{"compound": "UB4", "space_group": "P4/mbm", "method": "r²SCAN", "spin moment of U [μB]": 1.85}
{"compound": "UAs2", "space_group": "P4/nmm", "method": "r²SCAN", "spin moment of U [μB]": 1.89, "expt.": "ordered moment 1.6 μB (for U, 4.2 K)"}
{"compound": "UN", "space_group": "Fm-3m", "method": "GGA-PBE", "spin moment of U [μB]": 1.05, "expt.": "ordered moment 0.75 μB (rocksalt, for U, neutron diffraction)"}
{"compound": "L12 UAl3", "method": "GGA-PBE", "spin moment of U [μB]": 2.04}
{"compound": "AlB2-type UB2", "method": "r2SCAN+rVV10", "spin moment of U [μB]": 0.99}
{"compound": "rock-salt UO", "method": "HSE", "spin moment of U [μB]": 1.77}
{"compound": "USi2", "space_group": "I41/amd", "method": "B3LYP", "spin moment of U [μB]": 2.36}
{"compound": "URu2Si2", "space_group": "I4/mmm", "method": "GGA-PBE", "spin moment of U [μB]": 1.82, "expt.": "ordered moment 0.03 μB (CeCu2Si2 type, for U)"}
{"compound": "tetragonal U3Si", "method": "LAK", "spin moment of U [μB]": 2.13}